Simulation summary

- InVNAs (space group P3m1): PBE (remark: doubtful) mean Fermi velocity ⟨v_F⟩ 4.779 10⁵ m/s, highest spin moment of any atom 0.869 μ_B
- Ga2AlAs2Sb (space group P3m1), +1.5% uniaxial strain along [11-20], other dimensions held: r2SCAN strain energy per atom 2.163 meV atom⁻¹, stress along the uniaxial loading direction (positive for tension) 1.835 GPa
- monoclinic F5FeK2 (space group C2/m, #12): PBE+U unit cell dimension a 13.26 Å, b-axis length 5.823 Å, c 7.454 Å, interaxial angle β in the conventional cell 118.0 °; vs measured: a = 13.092, b = 5.731, c = 7.311 Å (powder diffraction, on the paper's own axes)
- orthorhombic divanadium pentoxide (space group Cmmm, #65): PBE volume per atom 12 Å3/atom; vs measured: V2O5 (Pmmn): volume = 12.80 Å³/atom (292 K, diffraction)
- trigonal GaIn3SSe3 (space group P3m1, #156), at 1 GPa: r2SCAN+D3(BJ) relative change in volume ΔV/V_0 -3.240 %
- CsCl-type RbBr (space group Pm-3m): PBEsol theoretical E_gap 3.7 eV; vs measured: RbBr (rocksalt, Fm-3m): band gap = 7.4 eV
- C40 VSi2 (space group P6222): LDA electronic density of states near the Fermi level (within about 0.2 eV) 0.580 states/eV per atom
- monoclinic C3GeSi4 (space group Cm, #8), -1.5% uniaxial strain along [100]: PBEsol volume per atom 12 Å3/atom
- tetragonal yttrium orthoniobate (space group P-4m2, #115): PBE hole effective mass (harmonic mean over directions) 1.379 m_e
- GeBi2Sb2S7 (space group P3m1): rVV10 density 5.274 g/cm³, average distance from each atom to its closest neighbor 2.764 Å, unit cell dimension a 4.007 Å, c 21.70 Å, mean radius of the first coordination shell around the sulfur site 2.844 Å
- hexagonal gallium monophosphide: LDA elastic stiffness constant C33 194.7 GPa, elastic stiffness constant C44 44.11 GPa, Poisson's ratio (Hill) 0.242, empirically estimated Vickers hardness 8.160 GPa, longitudinal wave speed c_L in a polycrystal 6.147 km/s, isotropic aggregate V_S 3.585 km/s; vs measured: GaP (F-43m): Poisson's ratio = 0.31 (single crystal), Knoop hardness = 9 GPa, longitudinal speed of sound = 6.32 km/s (298 K), transverse speed of sound = 3.75 km/s
- CaSO4 (space group F-43m), +2% uniaxial strain along [111]: RPBE strain energy per atom 0.923 meV atom⁻¹, stress along the uniaxial loading direction (positive for tension) 0.549 GPa
- B2 MnPt (space group Pm-3m, #221): PBEsol (remark: not the ground state) volume per atom 15 Å3/atom; vs measured: MnPt (P4/mmm): volume = 14.66 Å³/atom (diffraction)
- orthorhombic CuIr (space group Cmmm, #65): PBE volume per atom 14 Å3/atom
- hexagonal SeTeW (space group P-6m2, #187), +1.5% biaxial strain in the (0001) plane: PBE+D3(BJ) (remark: doubtful) relative permittivity ε_r (electronic contribution, averaged over directions) 15.53, long-wavelength refractive index n_∞ averaged over polarisation directions 3.941
- face-centered cubic molybdenum: SCAN volume per atom 16 Å3/atom; vs measured: Mo (Im-3m): volume = 15.58 Å³/atom (diffraction)